GeSeTe [#12], 2D sheet, 2 monolayers / r2SCAN+D3(BJ) / cleavage energy E$_{cl}$ 0.39 J m-2
ordered In$_{0.5}$Ga$_{0.5}$F$_{3}$ [#163], neutral interstitial H (H$_{\mathrm{i}}$), 48-atom simulation cell, with respect to the elemental phases / PET-OMat-S (machine-learned potential) / E$_{form}$ 0.13 eV
CuC$_{2}$NH$_{2}$Br, Te replacing Br (TeBr) in a sheet, 25% Te-doped / PBEsol (remark: doubtful) / net spin magnetization integrated over the cell 0.333 μB / maximum local spin moment 0.079 μB
Nb$_{4}$Mo [#87], (110)-oriented surface, 10.3 Å thick film / HISS / work function 3.71 eV
K2TiBr4I2 [C2/m] / PBEsol (remark: without LO-TO splitting) / highest optical phonon frequency at Γ 255 cm⁻¹
L12 PdCu3 [Pm-3m], Au substituting for Cu, 8.33% Au / r2SCAN / density of states N(E) averaged over approximately E$_{F}$ ± 0.4 eV 0.334 states/eV per atom
InGaAlAs3 [P3m1], (11-20) surface, 6.2 Å film / SCAN / electron affinity 4.70 eV
InSiS$_{3}$, neutral antisite Si on the In sublattice (SiIn) in a sheet, 30-atom simulation cell, with respect to the elemental phases / HSE06 (remark: doubtful: it includes the strain energy of another functional's geometry) / E$_{form}$ 1.42 eV
GeP, neutral P vacancy defect (VP) in a sheet, 48-site supercell / PBEsol (remark: doubtful: a missing or small moment may come from starting with too little spin, or none) / computed widest band gap in the vicinity of the Fermi level 0.623 eV / computed E$_{gap}$ (HOMO-LUMO) 0.000 eV
Mg$_{3}$Y$_{3}$IrPt$_{2}$ [#189] / PBEsol / bulk modulus B$_{0}$ 94 GPa
Na$_{2}$ZnO$_{2}$ [#14] / HSE06 / computed widest band gap in the vicinity of the Fermi level 3.117 eV / computed E$_{gap}$ (HOMO-LUMO) 3.117 eV
MgVI$_{4}$ [#10], 2D sheet, 2 monolayers / HSE06+D3 / electron affinity 2.79 eV
La$_{3}$Pt$_{2}$NiIn$_{3}$ [#189], (10-10)-oriented surface, 13.1 Å thick film / PBEsol / density of states N(E) averaged over approximately E$_{F}$ ± 0.2 eV 0.832 states/eV per atom
Au3Ag3Ga [P63/m] / PBEsol / density of states N(E) averaged over approximately E$_{F}$ ± 0.4 eV 0.283 states/eV per atom / Voigt–Reuss–Hill shear modulus 25.13 GPa / isotropic Young's modulus in the Voigt–Reuss–Hill (VRH) scheme 70.99 GPa / elastic stiffness c11 173.6 GPa / elastic stiffness c12 130.7 GPa / elastic stiffness c13 103.4 GPa
NaTi$_{5}$Se$_{8}$ [#12] / PBEsol / density of states N(E) averaged over approximately E$_{F}$ ± 0.4 eV 0.648 states/eV per atom
RbKSc$_{2}$S$_{4}$ [#187], Ca replacing Sc (CaSc), 1/8 substitution / PET-OMat-S (machine-learned potential) / energy of substitution 1.60 eV
Au$_{4}$CuInSn$_{6}$ [#1], neutral Sn vacancy defect (VSn) (next to 4 Au and 2 Cu), 24-site supercell / r2SCAN+SOC / density of states N(E) averaged over approximately E$_{F}$ ± 0.4 eV 0.398 states/eV per atom
Mg2Cd4Hg2AsTe7 [P1], far pair / PBEsol / pair interaction energy (negative = attractive) -0.036 eV
NbMo [#227], (111)-oriented surface, 11.1 Å thick film / HSE06 (remark: doubtful: it includes the strain energy of another functional's geometry) / E$_{surf}$ 3.06 J m-2
WSi$_{2}$C$_{3}$ [#156], neutral interstitial H (H$_{\mathrm{i}}$), 24-site supercell / PBEsol / density of states N(E) averaged over approximately E$_{F}$ ± 0.4 eV 0.283 states/eV per atom
Ti3Ga5 [Pmmm], neutral Ga vacancy (site 4 of 4), 32-atom cell / PBEsol / density of states N(E) averaged over approximately E$_{F}$ ± 0.4 eV 0.588 states/eV per atom
Pd$_{6}$Ga$_{8}$Al [#148], (10-11)-oriented surface, 11.7 Å thick film / PBEsol / E$_{surf}$ 1.37 J m-2
RuIr$_{4}$ [#87] / LDA (VWN) / density of states N(E) averaged over approximately E$_{F}$ ± 0.2 eV 0.898 states/eV per atom
Pt$_{2}$Ga$_{2}$Al [#164], (10-10)-oriented surface, 11.0 Å thick film / HSE06 / computed E$_{gap}$ 0.00 eV
ZrHf$_{2}$SeS$_{5}$ [#8] / LDA / harmonic mean of the directional hole effective masses 0.732 mₑ
NbRu$_{2}$Ni [#123], Hf replacing Nb (HfNb), 1/8 substitution / HSE06 / density of states N(E) averaged over approximately E$_{F}$ ± 0.4 eV 0.587 states/eV per atom
La2NiO6Ru (010) [P21/c], 11.3 Å film / HISS / ionization potential 6.16 eV
PtNiO$_{2}$ [#166], (11-20)-oriented surface, 5.7 Å thick film / PBEsol (remark: not the ground state) / work function 5.03 eV
delafossite AgAlO2 [R-3m] / r2SCAN / lattice parameter a 2.879 angstrom / length of lattice vector c 18.38 angstrom; vs expt.: a = 2.89, c = 18.27 Å (3-layer polytype, powder)
InAlSbAs [#156], (11-20)-oriented surface, 17.3 Å thick film / N12 / ionization potential 4.50 eV
D022 VAl$_{3}$, (100)-oriented surface, 3.7 Å thick film / LDA / work function 4.22 eV
fluorite-type CoSi2 [Fm-3m] / LDA / density of states N(E) averaged over approximately E$_{F}$ ± 0.4 eV 0.371 states/eV per atom